DFT results

Pb2SiGe3 [Cm] (on the lattice of Sn2SiGe3) was studied in PET-MAD-S 1.6 (machine-learned potential) (remark: without LO-TO splitting), where its highest zone-center phonon equals 400 cm⁻¹.
Within GGA-PBEsol, Ca2SnGeS4 [P2/m, #10] (remark: without LO-TO splitting) is found to have a highest zone-center phonon of 261 cm⁻¹.
Within r²SCAN, KAg2PS4 [I-42m, #121] (remark: without LO-TO splitting) is found to have a highest zone-center phonon of 522 cm⁻¹.
Within r²SCAN, calcium fluoride (CaF2) [Fm-3m, #225] (-0.75% axial strain in the [111] direction) (remark: without LO-TO splitting) is found to have a highest zone-center phonon of 334 cm⁻¹. Experiment gives unstrained CaF2 (fluorite, Fm-3m) a highest zone-centre phonon of 323 cm⁻¹ (single crystal, 300 K, Raman spectroscopy).
ScSbF6 [C2/m] (on the lattice of InSbF6) was studied in r²SCAN (remark: without LO-TO splitting), where its highest zone-center phonon equals 577 cm⁻¹.
Within SevenNet-l3i5 (machine-learned potential), CaSc2Te3 [P-3m1, #164] (remark: without LO-TO splitting) is found to have a highest zone-center phonon of 188 cm⁻¹.
Within r²SCAN, Pb5Se3Te2 [Immm, #71] (under 4 GPa pressure) (remark: without LO-TO splitting) is found to have a highest zone-center phonon of 152 cm⁻¹.
La2Ir2Au [Immm, #71] was studied in GGA-PBEsol (remark: without LO-TO splitting), where its highest zone-center phonon equals 148 cm⁻¹.
CuSc2O [R3m, #160] ((0001) biaxial strain, ε = -3%) was studied in SevenNet-0 (machine-learned potential) (remark: without LO-TO splitting), where its highest zone-center phonon equals 401 cm⁻¹.
Within MACE-MPA-0 (machine-learned potential), RuIr2Ag [P3m1, #156] (remark: without LO-TO splitting) is found to have a highest zone-center phonon of 180 cm⁻¹.
Within HSE06, B2 RhIn (+1.6% equibiaxial strain in (110), other strain components zero) (remark: without LO-TO splitting) is found to have a highest zone-center phonon of 167 cm⁻¹.
Within GGA-PBEsol, Cs3Cd2Cl7 [I4/mmm, #139] (remark: without LO-TO splitting) is found to have a highest zone-center phonon of 230 cm⁻¹.
NaBiHf2O6 [Imm2] (-1% uniaxial strain along [001]) was studied in MACE-MPA-0 (machine-learned potential) (remark: without LO-TO splitting), where its highest zone-center phonon equals 758 cm⁻¹.
Within r²SCAN, BaSr2O3 [P-3m1, #164] (remark: without LO-TO splitting) is found to have a highest zone-center phonon of 433 cm⁻¹.
Within r²SCAN, Ca4Mg2Sb3As [Cm, #8] (remark: without LO-TO splitting) is found to have a highest zone-center phonon of 276 cm⁻¹.
Within HSE06, MgAg2GeSe4 [I-4, #82] (-0.8% axial strain in the [100] direction) (remark: without LO-TO splitting) is found to have a highest zone-center phonon of 278 cm⁻¹.